Ag₅Ti₂ (I4/mmm) | MS-B86bl | volume: 17.2 Å³ per atom
rock-salt TaC (Fm3̄m), -0.8% strain applied along the [110] axis | DFT (PBEsol) | volume: 10.9 Å³ per atom [experiment: unstrained TaC (Fm-3m): volume = 11.04 Å³/atom (diffraction)]
AlB₃N₂As₂ (Pmm2) | DFT-LDA (remark: doubtful: it relaxed to a cell whose proportions differ from the given one's by over 8%) | volume: 13.4 Å³ per atom
Cu₃MoTi₄ (P4/mmm), -2.4% strain applied along the [100] axis | EAM (force field) | volume: 15.2 Å³ per atom
CaMgSn2O6 (Pmn21) | MACE-MPA-0 (machine-learned potential) | volume: 12.1 Å³ per atom
Ir₆MnRu (P4/mmm) | PET-OMat-S (machine-learned potential) | volume: 14.2 Å³ per atom
In₄CdP₄S (R3m) | r2SCAN meta-GGA | volume: 25.7 Å³ per atom
TiZr₃O₈ (I4̄2m), -0.8% (001) biaxial strain | r2SCAN meta-GGA | volume: 11.0 Å³ per atom
PbTa₃ (I4̄2m), -1.5% (110) biaxial strain | HSE06 hybrid DFT | volume: 19.5 Å³ per atom
Li2PtH6 (Fm-3m), -1% uniaxial strain along [110] | r2SCAN meta-GGA | volume: 8.1 Å³ per atom
WCo3 (R-3m) | SevenNet-l3i5 (machine-learned potential) | volume: 11.6 Å³ per atom [experiment: WCo3 (P63/mmc): volume = 11.69 Å³/atom (diffraction)]
Ti₂Ba₃O₇ (Imm2), -3% (010) biaxial strain | DFT (PBEsol) | volume: 13.5 Å³ per atom
Ru₃Cr (Pm3̄m) | LAK | volume: 13.6 Å³ per atom
Zn₂Mg₃STe₄ (R3m) | PET-OMAD-S (machine-learned potential) | volume: 29.0 Å³ per atom
Ru3CuGa4 (R-3m), at 4 GPa | r2SCAN meta-GGA | volume: 13.2 Å³ per atom
Mg₆Te₅Se (C2/m), -3.6% strain applied along the [010] axis | SevenNet-l3i5 (machine-learned potential) | volume: 25.3 Å³ per atom
MnBr3 (R-3), no spin | r2SCAN+rVV10 | volume: 25.0 Å³ per atom
Pd₂ZrMg (P6₃/mmc) | WC | volume: 17.7 Å³ per atom
Al₂In₄Sb₃As₃ (P4̄m2) | BLYP | volume: 33.0 Å³ per atom
TlBa₂PCl₂ (P6̄m2), +3% (0001) biaxial strain | r2SCAN meta-GGA | volume: 36.3 Å³ per atom
AlPdLi₂ (F4̄3m) | r2SCAN meta-GGA | volume: 14.0 Å³ per atom [experiment: volume = 13.72 Å³/atom (diffraction)]
Sc2TlInSe4 (P2/m) | r2SCAN meta-GGA | volume: 25.8 Å³ per atom
Pb₃HgSe₂Te₂ (R3m) | DFT (PBEsol) | volume: 29.3 Å³ per atom
Ba2IrScO6 (I4/mmm) | MACE-MPA-0 (machine-learned potential) | volume: 14.0 Å³ per atom
NbTl₂O₃F (I4mm) | SevenNet-0 (machine-learned potential) | volume: 17.9 Å³ per atom
H₄GeNI₃ (R3) | r2SCAN+D3(BJ) (remark: doubtful: it relaxed to a cell whose proportions differ from the given one's by over 8%) | volume: 23.2 Å³ per atom
Mg₃Cd₃SSe₅ (P3m1) | vdW-DF-cx | volume: 27.5 Å³ per atom
Al₅N₂P₂As (I4̄m2) | DFT (PBEsol) | volume: 16.1 Å³ per atom
GeSe (Pmma) | rev-vdW-DF2 | volume: 29.5 Å³ per atom [experiment: GeSe (Pnma): volume = 22.91 Å³/atom (diffraction)]
MnCr₂NbO₈ (Cm) | r2SCAN meta-GGA | volume: 11.6 Å³ per atom
ZrTiSe2H2Br2 (R3m), -1.5% biaxial strain in the (0001) plane | PET-OMat-S+D3(BJ) (machine-learned potential) | volume: 17.1 Å³ per atom
Ga₅P₃As₂ (C2) | HSE06 hybrid DFT | volume: 21.4 Å³ per atom